DFT results

According to PBEsol, Ti3Zn (space group P63/mmc, no. 194) has a volume of 15.6 Å³ per atom.
According to r2SCAN, CuAlSTe (space group Cc, no. 9) (biaxial ε∥ = +3%, (001) plane) has a volume of 23.0 Å³ per atom.
In the lab, unstrained ZnO (P63mc) shows a volume of 11.80 Å³/atom (diffraction). At the PBEsol level, ZnO (space group F-43m, no. 216) (biaxial ε∥ = -0.8%, (110) plane) shows a volume of 11.7 Å³ per atom.
According to optB88-vdW, HgP2 (space group Pna21, no. 33) (+0.75% uniaxial strain parallel to [001]) has a volume of 23.4 Å³ per atom.
According to PET-OMat-S (machine-learned potential), ZrTaSi2 (space group Pmc21) has a volume of 16.4 Å³ per atom.
At the B1WC level, Ca3PIBr2 (space group P4/mmm) shows a volume of 29.6 Å³ per atom.
At the LDA level, NaInSnF6 (space group P312) (remark: doubtful: it relaxed to a cell whose proportions differ from the given one's by over 8%) shows a volume of 15.7 Å³ per atom.
At the PET-MAD-S 1.6+D3(BJ) (machine-learned potential) level, 1T-HfSe2 (space group P-3m1, no. 164) shows a volume of 25.1 Å³ per atom.
According to r2SCAN, ordered Ga0.25Al0.75N (space group P-4m2, no. 115) has a volume of 10.7 Å³ per atom.
At the optB88-vdW+U level, LuLiO2 (space group P63/mmc, no. 194) shows a volume of 14.4 Å³ per atom.
According to PBEsol, CaGaAsO (space group P63mc, no. 186) has a volume of 18.6 Å³ per atom.
At the PBEsol level, BaSr2SnN (space group P4/mmm, no. 123) shows a volume of 29.0 Å³ per atom.
At the revTPSS level, Ba2LaTaO6 (space group R-3, no. 148) shows a volume of 16.2 Å³ per atom.
At the HSE06 level, In4N3As (space group P3m1, no. 156) shows a volume of 18.1 Å³ per atom.
Experiment gives unstrained Ca2Ta2O7 (Fd-3m) a volume of 12.67 Å³/atom (diffraction). According to PET-OMat-S (machine-learned potential), Ca2Ta2O7 (space group Fd-3m, no. 227) (-3% uniaxial strain parallel to [111]) has a volume of 13.0 Å³ per atom.
According to PBEsol, HfAgSn (space group P63mc, no. 186) has a volume of 19.8 Å³ per atom.